DFT results

Within DFT-r2SCAN, TiAg (P4/mmm) is found to have a volume of 17.2 Å³ per atom.

L12 Zr₃In was studied in DFT-PBE, where its volume equals 22.4 Å³ per atom. In the lab, it shows a volume of 22.18 Å³/atom (diffraction).

Within DFT-r2SCAN, Cs₂BeMn₂Se₄ (P4₂/nnm) is found to have a volume of 29.0 Å³ per atom.

Within r2SCAN+U, MnFe2TcO6 (Pc) is found to have a volume of 10.7 Å³ per atom.

Within r2SCAN+rVV10, Cs₃Rb₂Br₂Cl₃ (I4/mmm) is found to have a volume of 41.0 Å³ per atom.

LuRh₃H (Pm-3m) was studied in DFT-r2SCAN, where its volume equals 12.9 Å³ per atom.

Within DFT-r2SCAN, NiIr₂ (P4/mmm) is found to have a volume of 13.0 Å³ per atom.

Tl₃PS₄ (Cmc2₁) was studied in r2SCAN+rVV10, where its volume equals 27.1 Å³ per atom. In experiments on Tl3PS4 (Pnma), the volume is 26.53 Å³/atom (diffraction).

Within DFT-r2SCAN, Bi₂O₃ (Pnma) is found to have a volume of 15.3 Å³ per atom. Measurements on Bi2O3 (P-421c) find a volume of 16.91 Å³/atom (diffraction).

Within DFT-PBE, Gd8MgZn (P4/mmm) is found to have a volume of 30.1 Å³ per atom.

Ba3CoO5 (I4/mcm) was studied in r2SCAN+U, where its volume equals 17.2 Å³ per atom.

Ba₃Mo₂O₂(PO₄)₄ (P-1) was studied in r2SCAN+U, where its volume equals 14.6 Å³ per atom.

Ba₂Gd₂Co₄O₁₁ (Pmmm) was studied in DFT-r2SCAN, where its volume equals 12.0 Å³ per atom.

Within r2SCANh, Ca₂GeSiN₄ (I-4) is found to have a volume of 12.5 Å³ per atom.

KIn₃Br₄ (R3m) was studied in r2SCAN+rVV10, where its volume equals 32.6 Å³ per atom.

Within HSE06+D3, CdI2 (R-3m) is found to have a volume of 34.2 Å³ per atom. When CdI2 (P3m1) is measured, the volume is 35.47 Å³/atom (diffraction).

Within DFT-PBE, Co₄GeSi₃ (R3) is found to have a volume of 11.3 Å³ per atom.

Within DFT-PBE, GdMg₈Ru (P4/mmm) is found to have a volume of 22.5 Å³ per atom.

KMnSn (P4/nmm) was studied in DFT-PBE, where its volume equals 30.6 Å³ per atom.

Within DFT-r2SCAN, Sc₃Cl₄ (P2₁/m) is found to have a volume of 25.1 Å³ per atom.

PNH₃Cl₃ (P2₁/m) was studied in r2SCAN+rVV10, where its volume equals 15.6 Å³ per atom.

Within HSEsol, KCuTe (P63/mmc) is found to have a volume of 28.1 Å³ per atom. When it is measured, the volume is 28.57 Å³/atom (diffraction).

Within DFT-r2SCAN, Ti₂AuC MAX phase is found to have a volume of 13.8 Å³ per atom.

Co₂Ga₂Se₂S₃ (P-3m1) was studied in DFT-r2SCAN, where its volume equals 20.5 Å³ per atom.

Within DFT-r2SCAN, CaFe2PtO6 (R3) is found to have a volume of 11.1 Å³ per atom.

YPt₄Al₄ (P4/nmm) was studied in DFT-r2SCAN, where its volume equals 16.6 Å³ per atom.

Within r2SCAN+rVV10, BaAgSb (P4/nmm) is found to have a volume of 30.8 Å³ per atom. Experimentally, BaAgSb (P63/mmc) has a volume of 30.99 Å³/atom (diffraction).

VMnP (Pnma) was studied in DFT-r2SCAN, where its volume equals 11.9 Å³ per atom.

Within DFT-r2SCAN, CsTlAl₂O₄ (R3) is found to have a volume of 16.0 Å³ per atom.

CaYTi₂O₆ (R3) (without spin polarization) was studied in DFT-r2SCAN, where its volume equals 12.2 Å³ per atom.

RuP2 (Cmc21) was studied in DFT-PBE, where its volume equals 14.4 Å³ per atom. As measured, RuP2 (Pnnm) has a volume of 14.42 Å³/atom (diffraction).

Within r2SCAN+rVV10, Mg₃CdSe₄ (P-43m) is found to have a volume of 26.6 Å³ per atom.